Computed values

compound; symmetry; system; functional; result; lab value
Ga₂Ca₂SrSi₂; No. 71; -; r²SCAN; electrical resistivity due to phonon scattering at room temperature along the least resistive direction 27.35 μΩ cm; -
SnCu₃; No. 194; -; r²SCAN; B_0 124 GPa; SnCu3 (Pmmn): bulk modulus 113.8 GPa (ultrasonic pulse-echo)
Cu₅As; No. 65; -; r2SCAN with the coupling to phonons; electronic specific heat coefficient γ calculated with r2SCAN 5.68 mJ/(mol K²); -
Hf₂N₂S; No. 71; -; derived from AMSET without the carriers' screening of phonons (r2SCAN's bands fitted to HSE06's, with spin-orbit coupling), and from the phonons' Boltzmann equation (r2SCAN+rVV10); dimensionless figure of merit at 600 K, optimized over hole concentration, with the phonon thermal conductivity scaled from 300 K 0.0474; -
LaRb₃F₆; No. 14; -; r²SCAN; formation energy -3.5 eV/atom; -
chalcopyrite AlCuTe₂; -; -; AMSET without the carriers' screening of phonons (r2SCAN's bands fitted to HSE06's, with spin-orbit coupling); "n-type Seebeck coefficient S (10¹⁹ cm⁻³, 900 K, AMSET) -486 μV/K; 1/τ_POP (electrons, pure crystal, 900 K) 67.7 per ps"; -
ZnCdTeS; No. 160; -; HSE06+D3; calculated VBM–CBM gap 1.6 eV; -
rock-salt HfN; Fm-3m; -; the Boltzmann equation for a metal (on r2SCAN's electron-phonon coupling, with PBEsol's spin-orbit correction); "r2SCAN electron mean free path at room temperature, including any spin-orbit correction 4.3 nm; phonon-limited electrical resistivity at room temperature (r2SCAN, including any spin-orbit correction) 16.33 μΩ cm; 300 K resistivity of 8-nm-wide square nanowires from r2SCAN, corrected for spin-orbit interaction where applicable 22.7 μΩ cm; τ_Drude (300 K, r2SCAN, SOC-corrected where applicable) 3.6 fs; r2SCAN electrical resistivity anisotropy ratio (max/min, including any SOC correction) 1.00; minimum over directions of the phonon-limited resistivity ρ at room temperature (r2SCAN, with SOC correction if any) 16.33 μΩ cm"; -
CrAlZnO₄; No. 91; -; r2SCAN+U; calculated minimum direct band gap 3.95 eV; -
MoSr₃N₄; No. 15; -; Meep, on r2SCAN with the gap of HSE06; "extinction ratio of the wire-grid polariser at a wavelength of 193 nm 42.1 dB; transmittance of the wire-grid polariser at a wavelength of 193 nm 27 %"; -
GaZnAgTe₃; No. 20; -; r2SCAN+rVV10; "ρ_calc 5.89 g/cm^3; energy relative to the most stable decomposition products 8 meV per atom; cohesive energy E_c 2.94 eV/atom"; -
LiPtGe; Pnma; -; r2SCAN+rVV10; formation energy -0.6 eV/atom; -
PoO2; Fm-3m; -; r²SCAN; "ρ_calc 9.87 g/cm^3; energy relative to the most stable decomposition products 73 meV per atom; cohesive energy E_c 3.63 eV/atom"; density 8.9 g/cm³ (cubic, 298 K)
Nb₂ZrC₃; No. 164; -; r²SCAN; "ρ_calc 7.34 g/cm^3; energy relative to the most stable decomposition products 5 meV per atom; cohesive energy E_c 7.68 eV/atom; electronic DOS g(E_F) 0.27 per eV per atom"; -
Zn₂MoHf₃; No. 164; -; r²SCAN; net magnetic moment μ 0.0 μB/atom; -
BiNiSe; P213; (201) surface, no spin; r2SCAN+rVV10; workfunction 4.5 eV; -